Calculated properties

- Hf5 Ta3 V4 (I4mm): r2SCAN meta-GGA density 12.47 g/cm³, mean distance to the nearest neighbour 2.783 Å, lattice constant a 4.563 Å, lattice constant c 20.97 Å, mean distance from Ta to its 14 nearest neighbours 3.140 Å, mean distance from Hf to its 14 nearest neighbours 3.109 Å
- Ge5 N8 Zr1 (R-3m): GGA-PBEsol (remark: doubtful) static permittivity 35.6
- Hg2 I2 P1 (P-1): rev-vdW-DF2 (remark: doubtful: it includes the strain energy of another functional's geometry) energy of formation -0.30 eV/atom
- ordered Zr₀.₅Ti₀.₅Zn₂ (Pmmm): HSE03 computed band gap 0.00 eV
- Mo1 Ni1 (Pmma): MVS density of states within about 0.2 eV of the Fermi level 0.870 states/eV per atom
- Mo1 N2 (P-6m2), at 8 GPa: r2SCAN meta-GGA volume 9.3 Å³/atom
- Ag1 O3 Sb1 (C2/m): BEEF-vdW computed smallest direct gap 0.363 eV; vs expt.: Ag1 O3 Sb1 (Fd-3m): optical gap 2.3 eV (at room temperature, by spectroscopic ellipsometry, on a polished pressed pellet)
- Mg3ZnSe4 (Amm2): GGA-PBEsol mean electron mass 0.16 m_e